Simulation summary

crystal	symmetry	case	theory	remark	result	experiment
VMoSe₃Te	P3m1, No. 156	-	rev-vdW-DF2	-	length of lattice vector a 3.376 Å; lattice parameter c 12.98 Å	-
Ba2BiNbO6	R3	neutral Nb interstitial, 30-atom cell	SCAN+rVV10	doubtful	total spin magnetic moment of the cell 0.125 μB; maximum spin magnetic moment on a single atom 0.047 μB	-
PtCoW₂	I4/mmm, No. 139	neutral antisite Co on the W sublattice (Co_W), 36-atom supercell, elemental reference states	r2SCAN	-	formation energy -0.46 eV	-
CaCu11Si	P-1	neutral Cu vacancy (next to 8 Cu and 2 Si), 26-atom cell, from the pure elements	HSE06	doubtful: it includes the strain energy of another functional's geometry	formation energy 0.82 eV	-
Hf3Ti2Se9Te	P3m1	neutral Hf vacancy (site 1 of 3), 45-atom cell	mBEEF	-	electronic DOS in a window of about ±0.4 eV centered on the Fermi energy 0.342 states/eV per atom	-
InRh₂Ba (112̄0)	R3̄m, No. 166	9.2 Å thick film	vdW-DF-C09	-	work function Φ 2.93 eV	-
AlGa₂ScN₄	P4̄m2, No. 115	neutral antisite Sc on the Al sublattice (Sc_Al), 32-atom simulation cell	PBEsol	-	calculated largest Eg near the Fermi energy 2.361 eV; calculated HOMO-LUMO energy gap ΔEHL 2.361 eV	-
Ti₂UO₆	C2/m, No. 12	-	optPBE-vdW	doubtful	electronic DOS in a window of about ±0.2 eV centered on the Fermi energy 0.659 states/eV per atom; electron spin polarization in an energy window around EF 93.92 %	-
Ge₂SnF₈	C2/m, No. 12	2D sheet, 1-layer-thick film	HSE06	-	calculated Eg (direct) 4.904 eV; harmonic mean of the directional hole effective masses 2.425 m_e	-
Ti2TaIr	P4/mmm	-	LDA	doubtful: it includes the strain energy of another functional's geometry	E_f -0.48 eV atom⁻¹	-
Al₆NiTi	C2/m, No. 12	-	PBEsol	-	length of lattice vector a 9.040 Å; cell parameter along the b axis 3.905 Å; lattice parameter c 7.287 Å; mass per unit volume 3.756 g/cm³; mean nearest-neighbour distance 2.620 Å; β (conventional cell) 112.6 °	-
RhCs₄O₄ (010)	C2/m, No. 12	13.2 Å thick film	HISS	-	calculated electronic band gap 2.79 eV	-
Co2AlSi2	P-3m1	Sc substituting for Al, 1 in 9	r2SCAN	-	electronic DOS in a window of about ±0.4 eV centered on the Fermi energy 0.337 states/eV per atom	-
Zn₄Au₃Rh₂	P3̄m1, No. 164	-	PBEsol	-	electronic DOS in a window of about ±0.2 eV centered on the Fermi energy 0.251 states/eV per atom; shear modulus (VRH average) 52.86 GPa; polycrystalline Young's modulus (Hill) 143.7 GPa; c11 272.9 GPa; c12 141.3 GPa; c13 118.3 GPa	-
GaCoGe (100)	P4/nmm, No. 129	7.8 Å thick film	LDA	doubtful: it includes the strain energy of another functional's geometry	surface energy γ 1.45 J/m²	-
NbO	Pm3̄m, No. 221	Si-on-Nb substitution (Si_Nb), 1 in every 12 substituted	PET-OMat-S (machine-learned potential)	-	substitution energy 2.25 eV	-
Rb2NiBr4Cl2	I4/mmm	(101) surface, 17.3 Å film	PBEsol+DMFT	-	calculated electronic band gap 0.37 eV	-
MgRh2PdB	P4/mmm	neutral B-on-Pd antisite, 30-atom cell, from the pure elements	PBEsol	-	formation energy 0.39 eV	-
Ti3Nb2Al2C3	R-3m	-	v2-sregTM	-	electronic DOS in a window of about ±0.4 eV centered on the Fermi energy 0.354 states/eV per atom	-
Ti₃HfSe₈	P3̄m1, No. 164	-	LAK	-	calculated electronic band gap 0.00 eV	-
Sr₃P₂ (101̄0)	P3̄m1, No. 164	8.8 Å thick film	r2SCAN	-	ionization potential 3.25 eV	-
SrH₂PbO₂Br₂ (010)	Cm, No. 8	10.1 Å thick film	PBEsol	-	calculated Eg (direct) 3.180 eV	-
Pt₁₀GeSi₄	P1̄, No. 2	Sn-on-Si substitution (Sn_Si) (site 2 of 2), 1 in every 8 substituted	OFR2	-	electronic DOS in a window of about ±0.4 eV centered on the Fermi energy 0.229 states/eV per atom	-
ZnLa₂Mg (110)	P4/mmm, No. 123	8.0 Å thick film	HSE06	doubtful: it includes the strain energy of another functional's geometry	surface energy γ 0.83 J/m²	-
BaSi₂	P6/mmm, No. 191	-	r2SCAN	-	length of lattice vector a 4.107 Å; lattice parameter c 5.128 Å	a = 4.39, c = 4.83 Å (diffraction)
Au₂YMg	P4/mmm, No. 123	-	PET-OMat-S (machine-learned potential)	-	E_f -0.75 eV atom⁻¹	-
Al₈N₂P₄SbAs	Amm2, No. 38	-	r2SCAN	-	volume per atom 18.5 Å³ per atom	-
GaIn₃As₃Sb	Amm2, No. 38	-	vdW-DF3-opt2	-	calculated HOMO-LUMO energy gap ΔEHL 0.000 eV	-
CaBe2Ge2-type Ir₂TbSi₂	-	-	r2SCAN	-	magnetic moment 1.23 μB per atom	-
AlIn₂ScN₄	R3m, No. 160	-	PBEsol	-	lowest Γ-point phonon frequency excluding acoustic modes (imaginary reported as negative) 103.3 1/cm	-
TiRhCu	I4mm	(110) surface, 4.4 Å film	vdW-DF3-opt2	-	electronic DOS in a window of about ±0.2 eV centered on the Fermi energy 0.985 states/eV per atom	-
Pd₅Pt (100)	C2/m, No. 12	6.7 Å thick film	r2SCAN+SOC	-	electronic DOS in a window of about ±0.2 eV centered on the Fermi energy 1.923 states/eV per atom	-